Computed values

- IrAsTe (0 1 0) surface (Pca2$_{1}$, orthorhombic), 6.2 Å thin film: HISS+SOC (remark: doubtful: the step to a band edge, which was taken from another method's bands, may not hold here) calculated energy band gap 1.57 eV
- SnSbTe$_{3}$ (P2$_{1}$/m, monoclinic): DFT (r2SCAN) electronic DOS in a window of about ±0.4 eV centered on the Fermi energy 0.402 states/eV per atom
- La$_{2}$Ir$_{3}$PdAl$_{4}$ (P$\bar{4}$m2, tetragonal), Pt replacing Pd, 1 out of 4: r2SCAN+SOC (remark: doubtful: it includes the strain energy of another functional's geometry) substitution energy E$_{sub}$ -0.62 eV
- CsNaZnS2, (001) film, about 8 Å thick (on the ordered crystal's own axes): DFT (PBEsol) calculated energy band gap 2.07 eV
- Zr$_{5}$C$_{4}$O (C2/m, monoclinic), N replacing C (site 1 of 2), 1 out of 12: HSE12s electronic DOS in a window of about ±0.4 eV centered on the Fermi energy 0.243 states/eV per atom
- ordered Sn$_{0.25}$Ge$_{0.75}$ (10$\bar{1}$0) surface (R$\bar{3}$, rhombohedral), 9.0 Å thin film: HISS calculated energy band gap 0.00 eV
- Pd$_{5}$Se$_{8}$ (I$\bar{4}$m2, tetragonal), neutral Pd vacancy (6-fold site), 26-atom host supercell: DFT (r2SCAN) average displacement of first-nearest-neighbor atoms away from the defect site -0.116 angstrom, displacement d$_{max}$ of the most displaced host atom 0.632 angstrom
- VMnAl2 (P4/mmm): BLYP electronic DOS in a window of about ±0.4 eV centered on the Fermi energy 0.707 states/eV per atom, spin polarization ratio near the Fermi energy -5.02 %, maximum local spin moment 2.410 Bohr magnetons
- ZrPd$_{6}$Au$_{2}$ (C2/m, monoclinic): DFT (r2SCAN) electronic DOS in a window of about ±0.2 eV centered on the Fermi energy 0.375 states/eV per atom
- TiCoSn (Pnma, orthorhombic): SevenNet-l3i5 (machine-learned potential) formation enthalpy -0.46 eV/atom
- Ta$_{2}$Te$_{2}$Se (C2/m, monoclinic), two-dimensional (2D) nanosheet, thickness 1 layer: r2SCAN+D3(BJ) electron work function 4.92 eV
- Bi$_{2}$Sb$_{4}$SeTe$_{8}$, neutral Te-on-Bi antisite (next to 2 Se and 4 Te) in a sheet, 30-atom supercell, referenced to the pure elements: r2SCAN+D3(BJ)-ATM (remark: doubtful: it includes the strain energy of another functional's geometry) ΔE$_{f}$ 1.47 eV
- Mn$_{2}$NiAl$_{3}$ (P4/mmm, tetragonal): hybrid DFT (HSE06) calculated energy band gap 0.00 eV
- tetragonal yttrium dicarbide, W replacing Y, 1 out of 16: r2SCAN+SOC substitution energy E$_{sub}$ 4.93 eV
- Cu$_{5}$Zn$_{2}$Al (1 0 0) surface (I4/mmm, tetragonal), 9.3 Å thin film: HSE12s calculated energy band gap 0.00 eV
- RbAuCl4 (C2/c), Br substituting for Cl (4-fold site), 1 in 24: hybrid DFT (HSE06) calculated widest DOS gap near the Fermi level E$_{F}$ 3.189 eV, calculated occupied-unoccupied gap 3.189 eV; vs experiment: undoped RbAuCl4 (layered ABX4 type, monoclinic, C2/c): optical gap = 2.37 eV (powder absorption spectroscopy)
- Hf2CoNiSi2 (R3m), neutral Co vacancy, 24-atom cell, from the pure elements: hybrid DFT (HSE06) (remark: doubtful: it includes the strain energy of another functional's geometry) ΔE$_{f}$ 0.05 eV
- ordered In$_{0.25}$Ga$_{0.75}$Te (P6$_{3}$mc, hexagonal), Sn replacing Ga (site 1 of 3), 1 out of 18: r2SCAN+D3(BJ) calculated widest DOS gap near the Fermi level E$_{F}$ 0.217 eV, calculated occupied-unoccupied gap 0.000 eV
- ordered In$_{0.6}$Al$_{0.4}$P (0 1 0) surface (Cm, monoclinic), 6.1 Å thin film: hybrid DFT (HSE06) calculated energy band gap 1.32 eV; vs experiment: In0.6Al0.4P (alloy, P63mc): band gap = 2.23 eV (nanostructure, 300 K, photoluminescence)
- ordered In$_{1.5}$Ga$_{0.5}$SbBi (C2, monoclinic): DFT (r2SCAN) volume per atom 35.1 A^3/atom
- Ta$_{2}$NbWS$_{8}$ (P$\bar{6}$m2, hexagonal), neutral interstitial H atom, 36-atom supercell, referenced to the pure elements: r2SCAN+D3(BJ) ΔE$_{f}$ -0.60 eV
- Sc8BiSbSe6 (Cmmm): DFT (PBEsol) bulk modulus K 82 GPa
- A15 Ti$_{3}$Ir, Sb replacing Ti, 1 out of 24: v2-sregTM electronic DOS in a window of about ±0.4 eV centered on the Fermi energy 1.240 states/eV per atom
- Zr$_{2}$Nb$_{2}$CN$_{3}$ (11$\bar{2}$0) surface (R3m, rhombohedral), 6.4 Å thin film: SevenNet-0 (machine-learned potential) surface energy 1.90 J m-2
- Ni3P, (001) film, about 10 Å thick, with Cu for the outermost Ni: DFT (PBEsol) electronic DOS in a window of about ±0.2 eV centered on the Fermi energy 0.465 states/eV per atom
- cubic BaF2 (Fm-3m), (110) surface, 8.7 Å film: HISS+SOC calculated minimum direct band gap 8.205 eV; vs experiment: bulk BaF2 (fluorite, Fm-3m): smallest direct gap = 11.0 eV (single crystal, Γ15-Γ1 interband transition, above exciton peak, reflection spectra)
- Sc$_{3}$Se$_{2}$S$_{2}$ (0 0 1) surface (C2/m, monoclinic), 19.1 Å thin film: DFT (PBEsol) electronic DOS in a window of about ±0.2 eV centered on the Fermi energy 0.293 states/eV per atom
- WMo$_{2}$O$_{8}$ (P$\bar{3}$m1, trigonal), two-dimensional (2D) nanosheet, 2-layer stack: r2SCAN+rVV10 electron work function 5.92 eV
- MgCd$_{2}$Se$_{3}$ (11$\bar{2}$0) surface (P$\bar{3}$m1, trigonal), 7.9 Å thin film: hybrid DFT (HSE06) surface energy 0.50 J m-2
- Mo$_{2}$Zn$_{9}$Al$_{3}$ (P$\bar{3}$m1, trigonal): r2SCAN+D3(BJ) electronic DOS in a window of about ±0.4 eV centered on the Fermi energy 0.261 states/eV per atom
- ordered BaCd$_{0.5}$Zn$_{0.5}$OS (11$\bar{2}$0) surface (P3m1, trigonal), 4.1 Å thin film: PBEsol+D3(BJ) CBM depth below vacuum 1.16 eV
- RbCrS$_{2}$O$_{8}$ (P$\bar{3}$, trigonal), N replacing O (4-fold site), 1 out of 24: DFT (r2SCAN) maximum local spin moment 2.527 Bohr magnetons